Formula  Symmetry  Theory  Remark  Result  observed
orthorhombic PtSi  Pnma  DFT-r2SCAN  -  modulus of rigidity 76 GPa; elastic modulus (E) 202 GPa  -
cubic potassium silicofluoride  -  r²SCAN+rVV10  without LO-TO splitting  ω_max(Γ) 735 cm-1  highest zone-centre phonon 722 cm⁻¹ (cubic, powder, infrared and INS)
Sr2SbI  R-3m  r²SCAN+rVV10  -  formation energy from the elements -1.58 eV per atom  -
AlFe2V  Fm-3m  DFT-r2SCAN  -  magnetic moment per atom 0.00 μB per atom  -
K3AlF6  Fm-3m  HSE06, on the structure from r²SCAN  -  ion-clamped dielectric constant from the HSE06 hybrid functional 1.87  -
alpha-caesium lead iodide  Pm-3m  r²SCAN+rVV10  -  effective mass of electrons 0.21 m0  -
elpasolite AlCs2F6K  -  r²SCAN, of the electrons alone, at long wavelengths  -  RI 1.480; birefringence 0.000  -
FeGeNb4  P4/mcc  DFT-r2SCAN  -  formation energy from the elements -0.17 eV per atom  -
trirutile lithium hexafluorogermanate  -  r²SCAN, of the electrons alone, at long wavelengths  -  birefringence 0.013; RI 1.438  -
L10 CoNi  P4/mmm  DFT-r2SCAN  -  volume 10.6 Å³ per atom  -
D019 MoRh3  P63/mmc  DFT-PBEsol  -  electrical resistivity of a square nanowire 8 nm wide at 300 K 24.4 micro-ohm cm  -
F7KSc2  Cmmm  DFT-HSE06  -  computed band-gap energy 8.34 eV  -